r²SCANh predicts that PbS2 in Pnnm has a calculated direct band gap of 1.763 eV. SCAN gives K₃O₈Ta in I4̄2m (on the lattice of Rb3TaO8) a calculated direct band gap of 3.874 eV. DFT-HSE06 predicts that Al₂N₄ScY in R3m (-2.4% biaxial strain in the (10-10) plane, other dimensions held) has a calculated direct band gap of 2.164 eV. DD-r²SCANH predicts that CsGaSe₂ in C2/c has a calculated direct band gap of 4.529 eV. DFT (LDA) gives CdZnSeTe in P3m1 (-1.5% biaxial strain in the (0001) plane) (remark: doubtful: the gap is so narrow that the bands may be crossed or inverted) a calculated direct band gap of 0.107 eV. DFT-HSE06 gives Cd3HgSeTe3 in Pmm2 a calculated direct band gap of 0.967 eV. SCAN predicts that Au₄Cs₂KRbSe₄ in Imm2 (+2% uniaxial strain along [100], other dimensions held) has a calculated direct band gap of 2.291 eV. r²SCAN+D3(BJ)-ATM gives Cl₄Cs₂O₂Os in C2/m a calculated direct band gap of 2.010 eV. r²SCANh predicts that Li4SrBi2 in R-3m has a calculated direct band gap of 1.780 eV. DFT-HSE06 gives AsGa₃P₂ in P3m1 a calculated direct band gap of 2.184 eV. DFT-PBEsol predicts that Cs₅CuSb₂ in R3̄m has a calculated direct band gap of 1.275 eV. GW (G₀W₀@r²SCAN) gives Pb₅S₅Se₂Sn₂ in R3m a calculated direct band gap of 0.258 eV. DFT (LDA) predicts that cadmium selenide (CdSe) in R3m has a calculated direct band gap of 0.288 eV. Experiment gives CdSe (P63mc) a band gap of 1.74 eV (300 K). DFT-HSE06 gives CuAgB2S2Se2 in C2 (+1.6% biaxial strain in the (010) plane, other dimensions held) a calculated direct band gap of 2.847 eV. DFT-HSE06 gives 4H-ZnS in P63mc (+2.25% shear strain between [1-100] and [11-20]) a calculated direct band gap of 3.369 eV. In experiments on unstrained ZnS (4H, P63mc), the band gap is 3.85 eV. DFT-HSE06 gives AgSScSe in Cm a calculated direct band gap of 2.494 eV. M11 predicts that At₂Br₃Cl₃Cs₃I in Cm (on the lattice of Fr3At2IBr3Cl3) has a calculated direct band gap of 7.703 eV. r²SCAN+D3(BJ)-ATM predicts that LaSb2O4I in P4/mmm has a calculated direct band gap of 1.522 eV. HSE06+D3 gives S₂Sb₂Se in R3̄m (at 2 GPa) a calculated direct band gap of 0.742 eV. As measured, S2Sb2Se (alloy, Pnma) has a band gap of 1.42 eV (film, optical transmission). rVV10 predicts that hafnium nitride iodide (HfNI) in P4/nmm has a calculated direct band gap of 2.229 eV. DFT-HSE06 predicts that titanium dioxide-II in Pbcn (+5.4% shear strain between [001] and [100]) has a calculated direct band gap of 4.225 eV. Measurements on unstrained TiO2 (anatase, I41/amd) find a smallest direct gap of 3.5 eV. DD-r²SCANH+SOC gives MgCd2AsClI2 in Pm a calculated direct band gap of 2.573 eV. HISS gives In₃P₂Sb in Imm2 a calculated direct band gap of 0.910 eV. optPBE-vdW predicts that Al₃As₄Ga₃P₂ in P3m1 has a calculated direct band gap of 0.842 eV.